First-principles data

r²SCAN+rVV10 predicts that Hf2In5 [P4/mbm] has a majority-minus-minority spin polarisation of the current of 0.0 %, an RMS Fermi velocity vF,rms of 4.76 10⁵ m/s, a minimum plasma frequency over all directions of 2.24 eV, an electron mean free path–resistivity product λρ_0 of 21.5 10⁻¹⁶ Ω m², a resistivity–mean free path product along the most favorable axis of 10.4 10⁻¹⁶ Ω m² and a resistivity times electron mean free path along the axis where the product is largest of 46.6 10⁻¹⁶ Ω m². r²SCAN+rVV10 gives Cs₂P₂Se₆ [Immm] a volume of 32.2 Å3/atom. r²SCAN+rVV10 predicts that SrThN₂ [R3̄m] has a calculated density of 7.96 g/cm³, a decomposition energy (negative if stable) of -184 meV atom⁻¹ and an E_coh per atom of 6.07 eV atom⁻¹. r2SCAN predicts that NbRu [P4/mmm] (remark: the magnetic order is undecided) has a total magnetic moment per atom of 0.20 μB/atom. r2SCAN predicts that Co8S9Cl60 [P3] has a calculated density of 2.08 g/cm³, a decomposition energy (negative if stable) of 18 meV atom⁻¹ and an E_coh per atom of 2.35 eV atom⁻¹. HSE06 predicts that wurtzite CuH has a computed direct band gap of 2.43 eV. r2SCAN gives NaW3O9 [P-3m1] a computed energy band gap of 0.00 eV. r²SCAN+D4 predicts that AgNO₃·H₂O [C2] has a mh* along the lightest direction of 1.12 m0, a splitting between the top two valence bands at the VBM of 0.06 eV and an average in-plane mh* of 1.71 m0. r²SCAN+rVV10 predicts that Na2SnF6 [Fddd] has a total magnetic moment per atom of 0.00 μB/atom. r2SCAN gives Li₃Pd [Fm3̄m] an electrical resistivity at 300 K of 10.8 μΩ-cm. r²SCANh predicts that In₃AsSe₃ [Amm2] has a computed direct band gap of 1.00 eV and a calculated density of 5.23 g/cm³. HSE06 gives CaRe2O8 [I-4] a computed direct band gap of 5.03 eV. PBEsol, Reuss's bound at 300 K predicts that AgCd [Pnma] has a Reuss lower bound on the bulk modulus at room temperature from GGA-PBEsol of 85 GPa. r2SCAN gives BiSCl [Pnma] an electron effective mass m* of 0.52 m0. r2SCAN gives K2NbVO6 [Cm] a formation energy of -2.62 eV atom⁻¹. PBEsol against the same mixture gives Ti₃O₄ [I4/mmm] (compare: mixture) a PBEsol energy relative to the mixture of competing phases of 8 meV atom⁻¹. phonons alone in r²SCAN, at 300 K predicts that RaNi2Ge [P63/mmc] has an electron MFP at room temperature from r²SCAN of 5.2 nm. r²SCAN+rVV10 gives K3InBr2Cl2 [Cmmm] a volume of 33.1 Å3/atom. optB88-vdW predicts that CsSnP [P3m1] has a formation energy of -0.43 eV atom⁻¹. r2SCAN gives Ti₂NbAl [Cmcm] a volume of 16.8 Å3/atom. r²SCAN, averaged at 300 K predicts that Rb₂TiO₃ [Cmcm] has an average effective mass of holes of 23.80 m0. r2SCAN gives Li₂Pd [I4/mmm] a calculated density of 4.74 g/cm³, a decomposition energy (negative if stable) of 25 meV atom⁻¹, an E_coh per atom of 2.74 eV atom⁻¹ and a Fermi-level density of states of 0.25 per eV per atom. DD-r²SCANH with spin-orbit coupling gives Ba₂ZnTeO₆ [Fm3̄m] a computed energy band gap of 3.75 eV. As measured, Ba2ZnTeO6 (12-layer polytype, R-3m) has a band gap of 3.52 eV (powder, UV-visible absorption). isotropic Eliashberg theory in PBEsol predicts that RhPdBe₂ [Fm3̄m] has a superconducting transition temperature from isotropic Eliashberg theory of 0.0 K. r2SCAN gives LiAuAl [P6₃/mmc] a width of the photon-energy interval showing hyperbolic behaviour of 0.00 eV, a chroma in the L*a*b* color space of 10, a CIELAB L* of 90, a color coordinate a* of -3, a b* of 10 and a lowest principal plasma energy of 7.24 eV. r²SCAN+rVV10 gives BaGaSiH [P3m1] a formation energy of -0.55 eV atom⁻¹. r2SCAN gives Cs3NaSe2 [Cmcm] a computed energy band gap of 2.08 eV. r2SCAN gives α-PbBiVO₅ an electron effective mass m* of 4.20 m0. r²SCAN+D4 gives GaB₂F₇ [P1] a volume of 13.5 Å3/atom. r2SCAN predicts that Rb3ScP2 [Ibam] has an average energy of the polar LO modes of 23 meV. r2SCAN predicts that Th₃Si₅H [P6̄2m] has a calculated density of 7.73 g/cm³, a decomposition energy (negative if stable) of 7 meV atom⁻¹, an E_coh per atom of 5.48 eV atom⁻¹ and a Fermi-level density of states of 0.59 per eV per atom. r²SCAN+rVV10, averaged at 300 K gives 1T-Lu₂CCl₂ [P3̄m1] an average effective mass of holes of 2.46 m0.